First-principles data

formula; space group; system; theory; remark; result; expt.
NbW6; C2/m; -; DFT (PBEsol); -; theoretical band gap Eg 0.0 eV; -
ordered Ga0.75Al0.25P; P3m1; -; HSE06@PBE; -; theoretical Eg^dir 2.309 eV; -
trigonal SbI3; -; P = 2 GPa; PBE+D3(BJ); -; volume 36 Å³/atom; SbI3 (R-3) at ambient pressure: volume = 42.20 Å³/atom (diffraction)
GePtS2Se2; P3m1; -3% biaxial strain in the (0001) plane; PBE+D3(BJ); doubtful: the average over energy may be far from the value at the Fermi level itself, and can even change the other way; density of states within about 0.4 eV of the Fermi energy 0.178 states/eV per atom; -
CuGaCl2Br2; Cm; -; PBE+D3(BJ); -; "lattice parameter along the a axis 12.13 angstrom; b 3.661 angstrom; lattice parameter c 6.342 angstrom; mass per unit volume 4.376 g/cm3; mean NN distance 2.411 angstrom; β angle of the conventional unit cell 101.3 degrees"; -
B3AlIn2N6; P31m; -; DFT-LDA; -; theoretical band gap Eg 2.0 eV; -
Al3AsSb2; P3m1; +3% biaxial strain in the (11-20) plane, other dimensions held; DFT (PBE); doubtful: the gap is so narrow that the bands may be crossed or inverted; theoretical Eg^dir 0.028 eV; -
Cu3Co; Cmmm; under uniaxial strain of +1% in the [100] direction; BLYP; -; net magnetization 0.3 μB per atom; -
ZnSiN2; P3m1; -; PBE+D3; -; directional harmonic mean hole mass ⟨1/mh*⟩⁻¹ 0.614 mₑ; -
Zn3Cd3SSe5; P3m1; -; Stillinger-Weber (force field); without LO-TO splitting; highest phonon wavenumber at q = 0 (without LO–TO splitting) 415 1/cm; -
Te-I; -; (11-20) plane strained biaxially by -1.5%; PBE+D3(BJ); -; frequency of the lowest Γ-point optical mode (negative values denote imaginary frequencies) 79.20 1/cm; -
TiSiO4; I-4; (110) plane strained biaxially by +1%; rigid-ion Morse (force field); -; "strain energy 1.094 meV/atom; half-trace of the in-plane stress tensor (compression negative) 0.874 GPa"; -
BaAu5; P6/mmm; +1.5% uniaxial strain along [1-100]; DFT-LDA; -; theoretical band gap Eg 0.0 eV; unstrained BaAu5 (P6/mmm): band gap = 0 eV (a metal, no gap)
BN; Fm-3m; -; rVV10; -; "shear modulus (VRH average) 276.9 GPa; E_VRH 658.8 GPa; relative energy vs. the R3m polymorph 1947 meV/atom; ν (Hill average) 0.190"; "BN (cubic, F-43m): shear modulus = 409 GPa, Poisson's ratio = 0.12; BN (hexagonal, P63/mmc): Young's modulus = 35 GPa (ceramic, hot-pressed, perpendicular direction)"
BiTl2SbTe4; C2/m; under uniaxial strain of -0.75% in the [100] direction; DFT (PBE); -; "largest Sb–ligand distance in the first coordination shell 3.116 angstrom; mean ε_trans 0.206 %"; -
InAgNF; R3m; -; PBE+D3(BJ); -; formation energy per atom -0.4 eV per atom; -
Ti3Co3GeSi2; P-62m; -1% uniaxial strain along [1-100]; MACE-MPA-0 (machine-learned potential); -; volume 13 Å³/atom; -
Co8Si3Ge; Pm; no spin; DFT (PBE); -; volume 11 Å³/atom; -
MgSiNi3; Pm-3m; -; SevenNet-l3i5 (machine-learned potential); without LO-TO splitting; highest phonon wavenumber at q = 0 (without LO–TO splitting) 649 1/cm; -
beta-SrSi2; I41/amd; -3% biaxial strain in the (110) plane; DFT (PBE); -; "lattice parameter along the a axis 4.439 angstrom; lattice parameter c 13.42 angstrom; mass per unit volume 3.616 g/cm3; mean NN distance 2.576 angstrom; minimum distance from Si to its nearest neighbors 2.300 angstrom; largest Si–ligand distance in the first coordination shell 2.457 angstrom"; SrSi2 (α-ThSi2 type, I41/amd): a = 4.438, c = 13.83 Å (high-pressure high-temperature synthesised form, X-ray diffraction), density = 3.51 g/cm³ (high-pressure high-temperature synthesised form, X-ray diffraction)
BiMn2Br; P3m1; -; DFT (PBE); -; volume 25 Å³/atom; -
Ta2FeBiO8; Cm; under uniaxial strain of +2% in the [010] direction; PET-OMat-S (machine-learned potential); -; volume 13 Å³/atom; -
CrNbC; P3m1; -; r2SCAN meta-GGA; -; "density of states within about 0.2 eV of the Fermi energy 0.475 states/eV per atom; mean Fermi velocity ⟨vF⟩ 3.893 10⁵ m/s"; -
V2SeS; C2/m; -1.5% uniaxial strain along [010]; DFT (PBEsol); -; volume 14 Å³/atom; -
tetragonal BiOBr; P4/nmm; +1.5% uniaxial strain along [100]; rev-vdW-DF2; -; effective mass of electrons 0.40 mₑ; -
Al8Mo3; C2/m; under uniaxial strain of -2% in the [010] direction; SevenNet-0 (machine-learned potential); doubtful: it relaxed to a cell whose proportions differ from the given one's by over 8%; "strain energy 0.574 meV/atom; uniaxial stress (+ tensile, − compressive) -0.648 GPa"; -
ordered LuIn0.5Ga0.5O3; P-3m1; -; DFT (PBE); -; formation energy per atom -2.4 eV per atom; -
argutite (GeO2); -; P = 10 GPa; DFT (PBE); -; theoretical Eg^dir 2.104 eV; GeO2 (rutile, P42/mnm) at ambient pressure: band gap = 4.68 eV (10 K, optical absorption)
Cr2CoO4; F-43m; (111) plane strained biaxially by -2.25%; DFT (PBEsol); -; net magnetization 0.8 μB per atom; unstrained Cr2CoO4 (spinel, Fd-3m): saturation moment per atom = 0.0257 μB (4 K)
V2WNb2C5; R-3m; -; r2SCAN+rVV10; -; density of states within about 0.2 eV of the Fermi energy 0.501 states/eV per atom; -
GaFe3N; Pm-3m; -; WC; -; volume 10 Å³/atom; -
cubic Laves phase Ni2La; -; -; DFT (PBE); -; density of states within about 0.2 eV of the Fermi energy 0.581 states/eV per atom; -